DFT results

Calculations on orthorhombic Ag₃Mg (Imm2) with EAM (force field) (remark: doubtful: it relaxed to a cell whose proportions differ from the given one's by over 8%) yield a B0 of 87 GPa.
Calculations on orthorhombic Co₂NiSi₆(100) surface (Immm) (7.5 Å thick film) with DFT (LDA) (remark: doubtful: it includes the strain energy of another functional's geometry) yield an E_surf of 2.0 J m⁻².
With vdW-DF-cx, we obtain for trigonal AlGa₂AsSb₂(112̄0) surface (P3m1) (8.6 Å thick film) a conduction band minimum below the vacuum level of 4.1 eV.
With DFT-PBEsol, we obtain for orthorhombic AlTa(010) surface (Cmmm) (10.5 Å thick film) an E_vac − EF of 4.2 eV.
Calculations on Bi2Te3 (R-3m) with MACE-MPA-0+D3(BJ) (machine-learned potential) yield a V/N of 34 A^3/atom. When Bi2Te3 (R-3m) is measured, the volume is 33.87 Å³/atom (diffraction).
With PET-OMat-S (machine-learned potential), we obtain for rhombohedral Sn₄As₃(101̄1) surface (R3̄m) (7.0 Å thick film) an E_surf of 0.4 J m⁻².
Calculations on W_Nb⁰ in monoclinic NbWSi₄ (C2/m) (36-atom simulation cell, with respect to the elemental phases) with DFT-PBEsol (remark: doubtful: it includes the strain energy of another functional's geometry) yield an E_f of 0.5 eV.
Calculations on V_N⁰ (next to 3 Hf and 3 Zr) in monoclinic Zr₂HfN₃ (P2₁/m) (24-atom host supercell) with DFT-PBEsol yield an average outward breathing displacement of the defect's nearest neighbours of 0.051 Å and a maximum change in position of a host atom of 0.075 Å.
With DFT-PBEsol, we obtain for a (100)-oriented surface of orthorhombic TiSi (titanium monosilicide) (Cmmm) (5.4 Å thick film) an E_surf of 1.8 J m⁻².
With PBE+U, we obtain for spinel cadmium selenochromite a largest single-site spin moment (m_max) of 3.232 μB.
With MACE-MPA-0 (machine-learned potential), we obtain for GaAlNP (R3m) (remark: without LO-TO splitting) a top zone-centre optical mode of 591 cm^-1.
With DFT (LDA), we obtain for a two-dimensional (2D) nanosheet of rhombohedral MoSnPtSe₆ (R3) (1 ML) a mh* (harmonic average over directions) of 0.454 m_0.
With RPBE, we obtain for a (100)-oriented surface of orthorhombic Li₂GeO₃ (lithium metagermanate) (Cmc2₁) (9.6 Å thick film) a conduction band minimum below the vacuum level of 2.1 eV.
With DFT-PBEsol, we obtain for A-type lutetium sesquioxide(101̄1) surface (P3̄m1) (8.1 Å thick film) an E_surf of 1.1 J m⁻².
With MACE-MPA-0 (machine-learned potential), we obtain for cubic PbSnSrBaO₆ (F4̄3m) a V/N of 15 A^3/atom.
Calculations on hexagonal BN (boron nitride) (P6̄m2) with HSE03 (remark: doubtful: the step to a band edge, which was taken from another method's bands, may not hold here) yield a calculated direct gap Eg,dir of 5.587 eV. In the lab, BN (hexagonal (layered), P63/mmc) shows a smallest direct gap of 6.42 eV (film, 300 K, photocurrent excitation spectroscopy).
With DFT-PBE, we obtain for the (010) surface of Al2Cu (Cmcm) (17.5 Å film) (remark: doubtful: it includes the strain energy of another functional's geometry) an E_surf of 1.1 J m⁻².
Calculations on tetragonal Sn₄PbSe₅(110) surface (I4/mmm) (6.0 Å thick film) with DFT-PBEsol yield an E_vac − E_VBM of 4.0 eV.
With DFT-PBEsol, we obtain for orthorhombic ReMo₂ (Fmmm) a V/N of 15 A^3/atom.
With DFT-PBE, we obtain for BiAsFeAlO6 (R3) a V/N of 13 A^3/atom.
With r²SCAN+D3(BJ), we obtain for monoclinic ordered Hf₀.₅Ti₀.₅O₂ (Cm) a calculated max. energy gap near EF of 3.450 eV and a calculated energy gap between occupied and unoccupied states of 3.450 eV. In experiments on Hf0.5Ti0.5O2 (orthorhombic, Pbcn), the optical gap is 3.42 eV (film, annealed, indirect allowed transition, XPS Hf:Ti 0.38:0.62, optical absorption).
With DFT-PBEsol, we obtain for AgAuPb8 (C222) a V/N of 28 A^3/atom.
With rev-vdW-DF2, we obtain for Sb_S (site 1 of 2) in monoclinic Sn₃S₂Se₄ (Cm) (1/6 substitution) an energy of substitution of 1.3 eV.
With DFT-PBEsol, we obtain for hexagonal SnTaS₂(112̄0) surface (P6₃/mmc) (4.9 Å thick film) an E_vac − EF of 4.5 eV.
With HSE06+D3(BJ), we obtain for delafossite copper indium oxide(112̄0) surface (8.4 Å thick film) a calculated Eg of 1.3 eV.
With DFT (r2SCAN), we obtain for Sn_Zr (site 1 of 3) in hexagonal ZrC (zirconium(IV) carbide) (P6₃mc) (1/18 substitution) a cell length a of 3.630 Å, a cell parameter along the c axis of 17.25 Å, an average distance from the dopant site to its 4 nearest neighbors of 2.219 Å and a change in average atomic volume of 0.067 %.
Calculations on the (11-20) surface of HgZn2SeTe2 (P3m1) (4.3 Å film) with DFT-PBEsol yield a calculated direct gap Eg,dir of 1.918 eV.
Calculations on cubic InTa₄Te₄Se₄ (F4̄3m) with DFT-PBEsol yield an electronic density of states near the Fermi level (within about 0.4 eV) of 0.595 states/eV per atom.
Calculations on hexagonal NbSiC₂ (P6₃mc) with DFT (LDA) yield a cell length a of 3.168 Å and a cell parameter along the c axis of 11.02 Å.
Calculations on a sheet of AlGaSeS with CHGNet 0.3.0 (machine-learned potential) yield an enthalpy of mixing from the two-dimensional end members Al₂SeS and Ga₂SeS of the same structure type of -8.470 meV per atom.
Calculations on the (001) surface of AgAl3 (C2/m) (9.9 Å film) with DFT-PBE yield an E_surf of 0.8 J m⁻².
With DFT-PBE, we obtain for Zr2Si3Ge (C2) a V/N of 17 A^3/atom.